DFT results

formula; space group; case; theory; remark; result; measured
wurtz-stannite CdLi₂S₄Sn; -; Cl on the S site (Cl_S) (site 2 of 3), substitution level 1/16; mBJ; -; "calculated largest eigenvalue gap in the neighborhood of the Fermi level 1.444 eV; calculated ε(lowest unoccupied) − ε(highest occupied) 0.969 eV"; undoped CdLi2S4Sn (Pmn21): band gap 3.26 eV (powder, diffuse reflectance)
spinel MgGa2O4; Fd-3m; -; PBEsol0; -; "calculated largest eigenvalue gap in the neighborhood of the Fermi level 5.716 eV; calculated ε(lowest unoccupied) − ε(highest occupied) 5.716 eV"; -
AgO₃Ta; R3̄c; -; SCAN; -; "calculated largest eigenvalue gap in the neighborhood of the Fermi level 2.071 eV; calculated ε(lowest unoccupied) − ε(highest occupied) 2.071 eV"; -
CdSe₂Zn; P3m1; As on the Se site (As_Se) (next to 1 Cd and 3 Zn), substitution level 1/18; PBE+D3(BJ); -; "calculated largest eigenvalue gap in the neighborhood of the Fermi level 0.883 eV; calculated ε(lowest unoccupied) − ε(highest occupied) 0.000 eV"; undoped CdSe2Zn (alloy, F-43m): band gap 2.1 eV (experimental value quoted from Adachi's 2009 compilation)
alpha-CdSO4; Pmn21; -; r2SCAN+D3(BJ); -; "calculated largest eigenvalue gap in the neighborhood of the Fermi level 4.066 eV; calculated ε(lowest unoccupied) − ε(highest occupied) 4.066 eV"; -
BaCaO₈W₂; I4̄; neutral Ca antisite on the W site (Ca_W) (site 2 of 2), supercell of 24 atoms; PBE; -; "calculated largest eigenvalue gap in the neighborhood of the Fermi level 3.170 eV; calculated ε(lowest unoccupied) − ε(highest occupied) 3.170 eV"; -
CuAu-type CuInS₂; -; -; PBE0; -; "calculated largest eigenvalue gap in the neighborhood of the Fermi level 1.766 eV; calculated ε(lowest unoccupied) − ε(highest occupied) 1.766 eV"; CuInS2 (I-42d): band gap 1.53 eV (bulk)
GaInS₂; -; sheet; PBEsol; -; "calculated largest eigenvalue gap in the neighborhood of the Fermi level 2.004 eV; calculated ε(lowest unoccupied) − ε(highest occupied) 2.004 eV"; -
As₃Mg₆Sb; Cm; neutral Mg vacancy (V_Mg) (site 1 of 6), supercell of 30 atoms; HSE06; -; "calculated largest eigenvalue gap in the neighborhood of the Fermi level 1.201 eV; calculated ε(lowest unoccupied) − ε(highest occupied) 0.000 eV; maximum spin magnetic moment on a single atom 0.000 Bohr magnetons"; -
AlBNP; P3m1; -; HSE06; -; "calculated largest eigenvalue gap in the neighborhood of the Fermi level 1.204 eV; calculated ε(lowest unoccupied) − ε(highest occupied) 1.204 eV"; -
MgO₃Zn₂; Cm; neutral Mg antisite on the Zn site (Mg_Zn) (site 3 of 4), supercell of 36 atoms; HSE06@PBE; -; "calculated largest eigenvalue gap in the neighborhood of the Fermi level 3.374 eV; calculated ε(lowest unoccupied) − ε(highest occupied) 3.374 eV"; MgO3Zn2 (alloy, P63mc): band gap 3.99 eV (film, optical transmission)
Ga₃InS₄; P3m1; -; HSE06; -; "calculated largest eigenvalue gap in the neighborhood of the Fermi level 2.201 eV; calculated ε(lowest unoccupied) − ε(highest occupied) 2.201 eV"; -
AlGa₂N₃; Imm2; -; PBE0+D3(BJ); -; "calculated largest eigenvalue gap in the neighborhood of the Fermi level 4.486 eV; calculated ε(lowest unoccupied) − ε(highest occupied) 4.486 eV"; AlGa2N3 (alloy, P63mc): band gap 4.09 eV (film, photoluminescence peak)
Cd₂SSe; P3m1; neutral Se vacancy (V_Se) (site 2 of 2), supercell of 32 atoms; PBE; -; "calculated largest eigenvalue gap in the neighborhood of the Fermi level 1.015 eV; calculated ε(lowest unoccupied) − ε(highest occupied) 1.015 eV"; -
Ga4SeS3; P3m1; neutral Ga vacancy (site 3 of 4), 32-atom cell; PBE+D3(BJ); doubtful: the moment doesn't fit the electron count, so bands are partly filled on this k-mesh; "calculated largest eigenvalue gap in the neighborhood of the Fermi level 0.674 eV; calculated ε(lowest unoccupied) − ε(highest occupied) 0.000 eV"; -
Br₂O₁₁Te₆; Cmcm; -; HSE06@PBE; -; "calculated largest eigenvalue gap in the neighborhood of the Fermi level 3.641 eV; calculated ε(lowest unoccupied) − ε(highest occupied) 3.641 eV"; -
Mo₂SSe₇W₂; Cm; neutral S antisite on the Se site (S_Se) (site 5 of 7), supercell of 24 atoms; HSE06@PBE; -; "calculated largest eigenvalue gap in the neighborhood of the Fermi level 1.262 eV; calculated ε(lowest unoccupied) − ε(highest occupied) 1.262 eV"; -
BN; P-6m2; -; LDA; -; "calculated largest eigenvalue gap in the neighborhood of the Fermi level 4.149 eV; calculated ε(lowest unoccupied) − ε(highest occupied) 4.149 eV"; optical gap 6.04 eV (deep-UV cryogenic micro-photoluminescence of the exciton)
SiO2; Pna21; -; HSE06@PBE; -; "calculated largest eigenvalue gap in the neighborhood of the Fermi level 7.512 eV; calculated ε(lowest unoccupied) − ε(highest occupied) 7.512 eV"; SiO2 (P3221): optical gap 9.65 eV (low-loss EELS onset)
Al₃Ga₂InN₆; P3m1; Pb on the Al site (Pb_Al) (site 1 of 3), substitution level 1/9; PBEsol; -; "calculated largest eigenvalue gap in the neighborhood of the Fermi level 0.482 eV; calculated ε(lowest unoccupied) − ε(highest occupied) 0.000 eV"; -
cubic O₃SrTi; Pm3̄m; -; revPBE; -; "calculated largest eigenvalue gap in the neighborhood of the Fermi level 1.867 eV; calculated ε(lowest unoccupied) − ε(highest occupied) 1.867 eV"; band gap 3.25 eV (perovskite, indirect)
MgZnO2; P-6m2; -; HSE06; -; "calculated largest eigenvalue gap in the neighborhood of the Fermi level 2.958 eV; calculated ε(lowest unoccupied) − ε(highest occupied) 2.958 eV"; Mg0.5Zn0.5O (alloy): band gap 4.5 eV (film)
ZrSe2; Pca21; -; PBEsol0; -; "calculated largest eigenvalue gap in the neighborhood of the Fermi level 1.769 eV; calculated ε(lowest unoccupied) − ε(highest occupied) 1.769 eV"; ZrSe2 (P-3m1): optical gap 1.2 eV (nominal composition, actually Se-deficient, optical measurements)
Mg3Zn3Se5O; R3; -; r2SCAN; -; "calculated largest eigenvalue gap in the neighborhood of the Fermi level 2.007 eV; calculated ε(lowest unoccupied) − ε(highest occupied) 2.007 eV"; -